First-principles data

1. stishovite (silicon dioxide) [P4₂/mnm, no. 136]: DFT (LDA) calculated energy gap 5.4 eV [lab value: optical gap = 8.75 eV (single crystal, 290 K, optical absorption threshold)]
2. Zn₂SeTe [P-4m2, no. 115], biaxial ε∥ = -3.6%, (001) plane: PBE0@PBE calculated energy gap 2.6 eV [lab value: unstrained ZnSe0.5Te0.5 (alloy, F-43m): band gap = 2.3 eV]
3. γ-cuprous bromide [F-43m, no. 216]: DFT-PBEsol calculated energy gap 0.4 eV [lab value: band gap = 3.0 eV]
4. zinc-blende boron monophosphide: HSE03 calculated energy gap 1.8 eV [lab value: band gap = 1.97 eV (zinc blende, single crystal, 298 K, indirect, electroluminescence)]
5. cubic gallium(III) arsenide, biaxial ε∥ = -1.2%, (001) plane: DFT-r2SCAN calculated energy gap 1.0 eV [lab value: unstrained GaAs (zincblende, F-43m): band gap = 1.5 eV]
6. indium monobromide [Cmcm, no. 63]: HSE06@PBE calculated energy gap 1.1 eV [lab value: band gap = 2.13 eV (an indirect exciton gap, at 2 K, by wavelength-modulated absorption, on a single crystal)]
7. CoRu3Al4 [Im-3m]: DFT-PBEsol calculated energy gap 0.0 eV
8. cesium mercury fluoride (CsHgF₃) [Pm-3m, no. 221], keeping the CsCdF₃ lattice: HSE06@PBE calculated energy gap 2.5 eV
9. α-elemental tin, +1% [111] uniaxial strain: DFT-PBEsol calculated energy gap 0.0 eV [lab value: unstrained Sn (α, Fd-3m): band gap = 0.0 eV (0 K)]
10. MgMoN2 [P63/mmc], +2% biaxial strain in the (0001) plane: GW (G₀W₀@PBE) calculated energy gap 0.9 eV
11. wurtzite AlN [P63mc], +3% uniaxial strain along [11-20]: DFT-PBEsol calculated energy gap 3.9 eV [lab value: unstrained AlN (P63mc): band gap = 6.02 eV]
12. AlBN₂ [P-4m2, no. 115]: DFT-r2SCAN calculated energy gap 3.2 eV
13. cubic sodium tetraselenoantimonate, biaxial ε∥ = +1%, (001) plane: revPBE calculated energy gap 0.9 eV
14. cubic rubidium sulphide, external pressure of 4 GPa: HSE03 calculated energy gap 3.2 eV
15. dihafnium silicide [I4/mcm, no. 140]: rSCAN calculated energy gap 0.0 eV
16. Si₂GeSn [P-4m2, no. 115], biaxial ε∥ = -2%, (001) plane: WC (remark: doubtful: the gap is so narrow that the bands may be crossed or inverted) calculated energy gap 0.1 eV
17. NbWC [P4/nmm]: LAK calculated energy gap 0.0 eV
18. NaI [Fm-3m]: HSE06@PBE calculated energy gap 4.6 eV [lab value: band gap = 5.9 eV (rock salt, mostly low-temperature values)]
19. AlB₂N₃ [I-4m2, no. 119]: PBEsol+D3(BJ) calculated energy gap 3.0 eV
20. tetragonal barium dioxide [I4/mmm, no. 139]: DFT (LDA) calculated energy gap 2.0 eV
21. hafnium palladium silicide (HfPdSi) [F-43m, no. 216]: DFT-HSE06 calculated energy gap 1.0 eV
22. hafnium zirconium boride (HfZrB₂) [P4/mmm, no. 123]: optB88-vdW calculated energy gap 0.0 eV
23. H₂CdO₂ [P-3m1, no. 164], biaxial ε∥ = -1.6%, (0001) plane: GW (G₀W₀@PBE) calculated energy gap 3.4 eV [lab value: H2CdO2 (P-3m1): band gap = 4.45 eV (nanostructure, 40 nm, optical absorption)]
24. scandium nickel antimonide (ScNiSb) [F-43m, no. 216], keeping the LuNiSb lattice: DFT-PBEsol calculated energy gap 0.2 eV [lab value: unstrained ScNiSb (F-43m): band gap = 0.38 eV (Arrhenius fit of resistivity)]
25. wurtzite boron nitride, under biaxial strain of +2% in the (10-10) plane, other dimensions fixed: DFT-PBEsol calculated energy gap 4.9 eV [lab value: unstrained BN (hexagonal, P63/mmc): band gap = 6.4 eV (approximate)]
26. zinc aluminate spinel: DFT-PBE calculated energy gap 4.1 eV
27. chalcopyrite copper indium ditelluride: PBEsol0 calculated energy gap 1.1 eV [lab value: band gap = 0.95 eV (chalcopyrite, 298 K)]
28. mercury magnesium sulfide (HgMg₂S₃) [P3m1, no. 156]: GLLB-SC calculated energy gap 2.4 eV
29. Ag [Fm-3m], +1.5% shear strain between [001] and [110]: PBE+SOC calculated energy gap 0.0 eV [lab value: unstrained Ag (Fm-3m): band gap = 0 eV (a metal, no gap)]
30. beryllia [Fm-3m, no. 225]: DFT-PBEsol calculated energy gap 8.2 eV [lab value: BeO (wurtzite, P63mc): band gap = 10.6 eV]
31. face-centered cubic palladium, biaxial ε∥ = +2.25%, (001) plane: DFT (LDA) calculated energy gap 0.0 eV [lab value: unstrained Pd (Fm-3m): band gap = 0 eV (a metal, no gap)]
32. rock-salt calcium monoselenide: PBE0 calculated energy gap 3.7 eV [lab value: band gap = 3.85 eV]